LiSi2N3 in Cmc2_1 / DFT-PBEsol / mass density 2.989 g/cm^3 / mean NN distance 1.773 Å / cell parameter a 9.230 Å / b-axis length 5.293 Å / lattice parameter c 4.782 Å / average distance d_avg from Li to the 5 nearest atoms 2.253 Å [observed: a = 9.213, b = 5.298, c = 4.78 Å (293 K, powder XRD, on the paper's own axes)]